Computed values

1. UPS in P4/nmm, #129: HSE06 largest single-site spin moment (m_max) 1.829 μB [experiment: ordered moment 1.6 μB (ZrSiS type, for U)]
2. CaMnCl₄ in P2/m, #10, isolated sheet, 2L: HSE06 largest single-site spin moment (m_max) 4.583 μB
3. BaRh₂F₁₂ in P1̄, #2, isolated sheet, layer number N = 1: r²SCAN+D3(BJ) largest single-site spin moment (m_max) 1.064 μB
4. La₂HfO₅ in C2/c, #15, neutral native hafnium interstitial (Hfᵢ), 48 atoms per supercell: vdW-DF-cx (remark: doubtful: differences from other cells or methods may come from unequal k-meshes, smearings or other settings) largest single-site spin moment (m_max) 0.648 μB
5. NbOI₃ in C2, #5, substitutional molybdenum impurity at the niobium site (Mo_Nb), site fraction 1/6: HISS (remark: doubtful: the result may have an error that comes from the set-up or the analysis) largest single-site spin moment (m_max) 0.529 μB
6. K₂NaAg₃C₆N₆ in P3̄1m, #162, neutral nitrogen vacancy (V_N), 36 atoms per supercell: PBEsol+SOC (remark: doubtful: differences from other cells or methods may come from unequal k-meshes, smearings or other settings) largest single-site spin moment (m_max) 1.112 μB
7. CaInVF₆ in P312, #149: r2SCAN largest single-site spin moment (m_max) 1.852 μB
8. rhombohedral CrI₃: LDA largest single-site spin moment (m_max) 2.846 μB, spin-orbit-induced magnetic anisotropy energy (positive for an easy axis) 0.126 meV atom⁻¹, MAE density (easy axis if positive) 0.587 MJ/m³, orbital magnetic moment of the most magnetic element 0.094 μB [experiment: ordered moment 3 μB (for Cr, 4 K, neutron powder diffraction); CrI3 (P3112): magnetic anisotropy constant 0.31 MJ/m³ (1.5 K, K1)]